Task: estimate the OFR2 result for P4Sn3 [P-43m, no. 215].
Answer: cell volume per atom 24.7 Å^3/atom

Q: What does GGA-PBEsol give for MnFe3PtNi3 [P-4m2]?
A: The cell volume per atom is 11.4 Å^3/atom.

Q: What does MACE-MPA-0 (machine-learned potential) give for NiAs-type NbS [P63/mmc] (-2.25% uniaxial strain along [11-20])?
A: The cell volume per atom is 15.6 Å^3/atom.
Measurements on unstrained NbS (P63/mmc) find a volume of 15.42 Å³/atom (diffraction).

Q: What does HSE give for Cs2NiO6Te [P-3m1, no. 164] (at 8 GPa)?
A: The cell volume per atom is 15.6 Å^3/atom.

Q: What does MACE-MPA-0 (machine-learned potential) give for LaScP2 [R-3m]?
A: The cell volume per atom is 22.8 Å^3/atom.

Task: estimate the HSE result for Nb2GaC MAX phase [P63/mmc] (+0.5% uniaxial strain along [0001]).
Answer: cell volume per atom 14.3 Å^3/atom

Q: What does r²SCAN give for CuAg2Se [C2/m]?
A: The cell volume per atom is 18.1 Å^3/atom.

Task: estimate the r²SCAN result for OsPTa [Pnma, no. 62].
Answer: cell volume per atom 14.2 Å^3/atom